{"formula": "CdMoTi₂", "sg": "P4/mmm", "case": "lattice fixed to that of MgTi₂Mo", "xc": "DFT-HSE06", "calculated band gap [eV]": 0.00}
{"formula": "monoclinic Cu₂GeS₃", "xc": "M06-2X", "calculated band gap [eV]": 4.18, "expt.": "band gap = 1.65 eV (powder, 295 K, quantum-efficiency edge)"}
{"formula": "HgTe₃Zn₂", "sg": "P3m1", "xc": "M11-L", "calculated band gap [eV]": 1.52}
{"formula": "AuCuIn₂", "sg": "P4/mmm", "case": "pressurized to 10 GPa", "xc": "DFT-PBEsol", "calculated band gap [eV]": 0.00}
{"formula": "AgBe₄LiNa₂Sb₄", "sg": "C2/m", "xc": "DFT-HSE06", "calculated band gap [eV]": 0.94}
{"formula": "In₂Ni", "sg": "Fm3̄m", "case": "biaxially strained by +2% in the (001) plane, cell otherwise fixed", "xc": "DFT-HSE06", "calculated band gap [eV]": 0.00}
{"formula": "MoS₄Sn", "sg": "Cm", "case": "+4.5% equibiaxial strain in (100)", "xc": "DFT-HSE06", "calculated band gap [eV]": 0.00}
{"formula": "MgS₂Zn", "sg": "R3m", "xc": "CAM-B3LYP", "remark": "doubtful: differences from other cells or methods may come from unequal k-meshes, smearings or other settings", "calculated band gap [eV]": 6.54}
{"formula": "NaNbTe2", "sg": "P-6m2", "xc": "SCAN0", "calculated band gap [eV]": 1.49}
{"formula": "AuLiS", "sg": "Cmme", "xc": "DFT-HSE06", "calculated band gap [eV]": 2.12}
{"formula": "AlCuW₂", "sg": "Pmmm", "case": "lattice fixed to that of Ti₂CuAl", "xc": "DFT-HSE06", "calculated band gap [eV]": 0.00}
{"formula": "In4AlN5", "sg": "R3m", "case": "-4.5% uniaxial strain along [1-100]", "xc": "DFT-HSE06", "calculated band gap [eV]": 0.85}